Computed values

Calculations on InLu₂N₃ (P-3m1) with DFT (r2SCAN) yield a calculated electronic band gap of 1.55 eV.
With DFT (r2SCAN), we obtain for boron oxide (B₂O₃) (R3) a clamped-ion permittivity ε_∞ computed with the r2SCAN functional of 1.66.
Calculations on Cu₂Mg₃S₄ (R-3m) with DFT (r2SCAN) yield a formation energy of -1.16 eV per atom.
With DFT (r2SCAN), we obtain for Co2VSn (Fm-3m) a magnetic moment per atom of 0.75 Bohr magnetons per atom. In the lab, Co2VSn (Fm-3m) shows a saturation moment per atom of 0.302 μB (L2_1 Heusler).
With PBEsol, at 300 K with vibrations, we obtain for Ba₂GaPd₄Sn (Pmm2) a V(300 K) from PBEsol including phonons of 24.27 Å³ per atom.
With r2SCAN+D4, we obtain for Cl₄H₅P (Cm) an average volume per atom of 17.7 Å³ per atom.
With DFT (PBE), we obtain for CsGa₃ (I-4m2) an average volume per atom of 27.2 Å³ per atom. Experimentally, it has a volume of 26.96 Å³/atom (diffraction).
With HSEsol, we obtain for Cs2Ba3GeCl4 (I4/mmm) a magnetic moment per atom of 0.00 Bohr magnetons per atom.
Calculations on NbW9 (P4/mmm) with DFT (r2SCAN) yield a bulk modulus B of 305 GPa.
With DFT (r2SCAN), we obtain for HoRhSn (P-62m) (remark: 4f moments left out) a magnetic moment per atom of 0.00 Bohr magnetons per atom.
Calculations on Gd3YSbAs3 (Pm-3m) with DFT (r2SCAN) yield a G of 50 GPa and a Young's modulus E of 122 GPa.
With r2SCAN+U, we obtain for Cl₆LiMnW (P312) a density of 3.57 g cm⁻³ and an energy above the lowest-energy combination of other phases of -8 meV atom⁻¹.